DFT results

Formula; Space group; System; Functional; Volume [Å³/atom]; measured
ordered InAs₀.₅Sb₀.₅; P3m1; -; PET-OMat-S+D3(BJ) (machine-learned potential); 31.8; -
GeSi₂; P3m1; uniaxial [0001] strain of -1%; GFN1-xTB (tight binding); 22.6; -
rutile MoO2; P42/mnm; -1% uniaxial strain along [110]; MACE-MPA-0 (machine-learned potential); 12.1; unstrained MoO2 (P42/mnm): volume 11.02 Å³/atom (diffraction)
fcc Cu; -; -; PBEsol; 11.3; volume 11.83 Å³/atom (diffraction)